Simulation summary

Within HSE06, Li7Rh (space group Fm-3m) (+1.12% shear strain between [001] and [110]) is found to have a DOS near EF (about ±0.2 eV) of 0.321 states/eV per atom, an elastic strain energy of -0.196 meV per atom and a τ_shear of 0.211 GPa.

Within r2SCAN, MnN2Pd (space group I-42d) is found to have a DOS near EF (about ±0.2 eV) of 0.775 states/eV per atom.

Within PBEsol, D03 Mn3Ga (space group Fm-3m) (remark: not the ground state) is found to have a DOS near EF (about ±0.2 eV) of 1.366 states/eV per atom, an average Fermi velocity of 1.535 10⁵ m/s, a spin polarization ratio near the Fermi energy of 29.86 %, a Hill shear modulus of 87.10 GPa, a Hill Young's modulus EH of 231.6 GPa and a maximum spin magnetic moment on a single atom of 1.181 μB. In experiments on Mn3Ga (I4/mmm), the ordered moment is 3 μB (powder, for Mn, neutron diffraction).

Within HSE12s, RuTaW6 (space group P4/mmm) is found to have a DOS near EF (about ±0.2 eV) of 0.536 states/eV per atom.